Calculated properties

orthorhombic ordered MnSe0.5Te0.5 in Pmmn
functional: GGA-PBEsol
remark: not the ground state
reflectance (589 nm): 25.12 %
index of refraction at 589 nm: 2.335
imaginary refractive index (589 nm): 1.162
index of refraction at 193 nm: 1.574
imaginary refractive index (193 nm): 1.591

trigonal InGa3Tl4Se8 in P3m1
functional: HSE06+D3
calculated direct band gap: 0.536 eV

hexagonal Ni2In in P6_3/mmc
functional: PBEsol+DMFT
largest local d moment surviving at long times in the paramagnet: 0.132 μ_B
maximum instantaneous local moment of a d shell: 1.000 μ_B
mass enhancement factor: 1.501

trigonal Ni2Ag2In5Bi in P3m1, under an applied pressure of 2 GPa
functional: GGA-PBEsol
V/N: 20 Å^3/atom

Nb3MoRu2 in P4/mmm, +2% biaxial strain in the (001) plane, other dimensions held
functional: BEEF-vdW
calculated electronic band gap: 0.0 eV

davemaoite (CaSiO3) in Pm-3m, uniaxial strain ∥ [001]: -4.5%, transverse dimensions constant
functional: HSE
mean nearest-neighbour distance: 1.889 Å
shortest bond length from Si to its first coordination sphere: 1.705 Å
d_max from Si to its first coordination shell: 1.785 Å

trigonal W2SnS6 in P3m1
functional: r2SCAN+D3(BJ)
density of electronic states g(E) within roughly 0.2 eV on either side of the Fermi level: 0.045 states/eV per atom

rhombohedral PtRu in R-3m
functional: GGA-PBEsol
single-crystal elastic constant C13: 186.8 GPa
single-crystal elastic constant C33: 590.6 GPa
single-crystal elastic constant C44: 172.3 GPa
ν_H: 0.284
longitudinal wave speed c_L in a polycrystal: 5.549 km s⁻¹
v_t (polycrystal): 3.050 km s⁻¹

orthorhombic Al2B3As3Sb2 in Imm2, +3% [010] uniaxial strain
functional: GGA-PBEsol
density of electronic states g(E) within roughly 0.2 eV on either side of the Fermi level: 0.218 states/eV per atom
total energy per atom referenced to zero strain: 4.516 meV atom⁻¹
σ (uniaxial, tension positive): 2.475 GPa

cubic Cs2KTiF6 in Fm-3m
functional: r2SCAN-L
V/N: 19 Å^3/atom
expt.: volume = 18.93 Å³/atom (diffraction)

monoclinic Si2H7NS in Cc, under biaxial strain of -0.75% in the (001) plane
functional: DD-r2SCANH
remark: doubtful: the cells may differ in a second way, such as a distortion that only some of them made, so their differences needn't come from the stated change
calculated electronic band gap: 5.1 eV

cubic RhGe2 in Fm-3m
functional: GGA-PBEsol
heat of formation: -0.4 eV/atom

orthorhombic InRuO3 in Pnma
functional: TM
V/N: 11 Å^3/atom

Ir8Ni in I4/mmm, +1.5% uniaxial strain along [100]
functional: HSE
calculated electronic band gap: 0.0 eV

C26H16O2 in P21/c
functional: rVV10
remark: doubtful: the cell isn't fully relaxed
hole effective mass (harmonic mean over directions): 1.784 m_0

trigonal Hf3ScBi2As2 in P3m1
functional: WC
density of electronic states g(E) within roughly 0.2 eV on either side of the Fermi level: 0.511 states/eV per atom

tetragonal CrAu5As in P4/mmm
functional: GGA-PBEsol
remark: not the ground state
density of electronic states g(E) within roughly 0.2 eV on either side of the Fermi level: 0.513 states/eV per atom
spin polarization P close to the Fermi level: 16.65 %
largest local spin magnetic moment μ_spin: 3.601 μ_B
orbital magnetic moment of the most magnetic element: -0.033 μ_B

HFeOSe in Pm, -1% biaxial strain in the (010) plane
functional: r²SCAN
d_max from Fe to its first coordination shell: 2.038 Å
perpendicular strain ε_⊥ along the (010) normal: 0.502 %

triclinic C18H4Cl4Sb4S4 in P-1
functional: rVV10
remark: doubtful: the cells may differ in a second way, such as a distortion that only some of them made, so their differences needn't come from the stated change
conduction-band effective mass: 1.26 m_0

orthorhombic ZrFeOs2B2 in Cmmm, spiral order, spins rotating in 120° steps
functional: GGA-PBEsol
mean nearest-neighbour distance: 2.243 Å

monoclinic WAs2 in C2/m, under biaxial strain of +1.2% in the (100) plane
functional: PET-MAD-S 1.6 (machine-learned potential)
V/N: 17 Å^3/atom

tetragonal Pb2SnSTe2 in I4/mmm, under an applied pressure of 4.5 GPa
functional: GGA-PBEsol
calculated electronic band gap: 0.0 eV

cubic ordered Hf0.5Ti0.5Cl3 in Fm-3m
functional: SevenNet-l3i5 (machine-learned potential)
remark: without LO-TO splitting
highest Γ-point phonon frequency: 371 cm⁻¹

TaNb2CN2 in P3m1
functional: r²SCAN
ρ: 10.19 g/cm^3
mean nearest-neighbour distance: 2.226 Å
length of lattice vector a: 2.983 Å
cell length c: 8.603 Å
⟨d_NN⟩ (Nb site, 6-fold coordination): 2.239 Å